First-principles data

ordered Sc$_{0.5}$Ga$_{0.25}$Al$_{0.25}$N in P3m1, trigonal
functional: HSE12s
computed minimum direct band gap: 4.100 eV

antifluorite Mg$_{2}$C, +1.5% equibiaxial strain in (110)
functional: DFT-LDA
computed minimum direct band gap: 1.575 eV

MgGa$_{2}$Te$_{4}$ in P$\bar{4}$2m, tetragonal
functional: LAK
computed minimum direct band gap: 1.238 eV

Ca$_{2}$LaNbO$_{6}$ in R3, rhombohedral, +1% equibiaxial strain in (0001)
functional: r2SCAN meta-GGA
computed minimum direct band gap: 4.287 eV

NaRb$_{2}$TeF in P4/mmm, tetragonal
functional: HSE06 hybrid DFT
computed minimum direct band gap: 2.137 eV

MgZn$_{2}$In$_{2}$Se$_{6}$ in P1, triclinic, +2% equibiaxial strain in (100)
functional: revPBE0
computed minimum direct band gap: 2.642 eV

TaAs$_{2}$ in C2/m, monoclinic
functional: revPBE0
remark: doubtful
computed minimum direct band gap: 0.899 eV

CsKScInCl$_{6}$ in R3, rhombohedral
functional: PBE0
computed minimum direct band gap: 4.627 eV

Sr$_{2}$Ta$_{2}$O$_{7}$ in Cmcm, orthorhombic
functional: evGW0@r2SCAN
computed minimum direct band gap: 5.042 eV
lab value: band gap = 4.5 eV

Sr$_{2}$HgMoO$_{6}$ in I4/m, tetragonal
functional: HSE12
computed minimum direct band gap: 3.324 eV

GaAl$_{2}$BP$_{4}$ in Pmm2, orthorhombic, P = 1.5 GPa
functional: HSE06 hybrid DFT
computed minimum direct band gap: 1.638 eV

In6SbAs5 in Cm
functional: HSE06 hybrid DFT
remark: doubtful
computed minimum direct band gap: 0.297 eV

La$_{3}$LuO$_{6}$ in P3m1, trigonal, P = 15 GPa
functional: r2SCAN+SOC
computed minimum direct band gap: 4.306 eV

PbGaAlS$_{4}$ in P4/nbm, tetragonal
functional: CAM-B3LYP
computed minimum direct band gap: 5.492 eV
Voigt–Reuss–Hill shear modulus: 21.34 GPa
Young's modulus (Voigt–Reuss–Hill average): 54.30 GPa
elastic constant C$_{11}$: 56.55 GPa
elastic constant C$_{12}$: 30.41 GPa
elastic constant C$_{13}$: 18.58 GPa

BeO in P4$_{2}$/mnm, tetragonal, +0.5% [001] uniaxial strain
functional: HSE06 hybrid DFT
computed minimum direct band gap: 9.110 eV
lab value: unstrained BeO (P63mc): band gap = 10.5 eV

LuMgNO in P4/mmm, +3% biaxial strain in the (110) plane
functional: DFT-LDA
computed minimum direct band gap: 0.723 eV

Hf$_{2}$N$_{2}$Se in P$\bar{3}$m1, trigonal
functional: HSE06 hybrid DFT
computed minimum direct band gap: 2.829 eV

Ba$_{2}$YTaO$_{6}$ in C2/m, monoclinic
functional: MGGAC
computed minimum direct band gap: 4.302 eV
lab value: Ba2YTaO6 (Fm-3m): band gap = 4.6 eV (powder, diffuse reflectance)

ordered Ba$_{0.5}$Sr$_{0.5}$ScS$_{3}$ in Cm, monoclinic
functional: HSE06 hybrid DFT
computed minimum direct band gap: 3.352 eV

AgAlS2 in P3m1, -2.4% biaxial strain in the (11-20) plane, other dimensions held
functional: SOGGA
computed minimum direct band gap: 2.061 eV
lab value: unstrained AgAlS2 (chalcopyrite, I-42d): band gap = 3.13 eV

SrIn$_{2}$Se$_{4}$ in I422, tetragonal, using the CaIn$_{2}$Se$_{4}$ cell parameters
functional: GGA-PBEsol
computed minimum direct band gap: 1.774 eV

CuAu-ordered GaAlAs2 in P-4m2
functional: DFT-LDA
computed minimum direct band gap: 0.871 eV

wurtzite BeSe in P63mc, +1.5% biaxial strain in the (11-20) plane
functional: WC
computed minimum direct band gap: 3.828 eV
lab value: unstrained BeSe (zincblende, F-43m): smallest direct gap = 5.5 eV (direct gap at zone centre)

Cd$_{2}$SiS$_{4}$ in I$\bar{4}$2m, tetragonal, uniaxially strained by +3% along [100], zero transverse strain
functional: vdW-DF3-opt1
computed minimum direct band gap: 2.255 eV

chalcopyrite CuGaSe$_{2}$ in I$\bar{4}$2d, tetragonal, -0.8% [100] uniaxial strain
functional: r2SCAN meta-GGA
computed minimum direct band gap: 0.577 eV
lab value: unstrained CuGaSe2 (I-42d): band gap = 1.7 eV (experimental value quoted from Samanta)

Cs$_{2}$AgCl in P4/mmm, tetragonal
functional: GW (G₀W₀@r2SCAN)
computed minimum direct band gap: 2.856 eV

Cs$_{3}$SeO$_{4}$H in P$\bar{4}$3m, cubic, using the Cs$_{3}$SO$_{4}$H cell parameters
functional: B1WC
computed minimum direct band gap: 3.544 eV

ordered Sc$_{0.5}$In$_{0.25}$Al$_{0.25}$N in Pm, monoclinic
functional: HSE06 hybrid DFT
computed minimum direct band gap: 3.169 eV

LuTlSSe in P-6m2
functional: HSE06 hybrid DFT
computed minimum direct band gap: 2.983 eV

In5Ga2P5As2 in R3m, -0.75% biaxial strain in the (0001) plane
functional: r2SCAN meta-GGA
computed minimum direct band gap: 0.549 eV

ordered Ga$_{0.5}$Al$_{0.5}$Te in Pnma, orthorhombic
functional: HSE06 hybrid DFT
computed minimum direct band gap: 1.892 eV

MgZn$_{2}$WN$_{4}$ in I$\bar{4}$2m, tetragonal
functional: evGW@r2SCAN
computed minimum direct band gap: 4.182 eV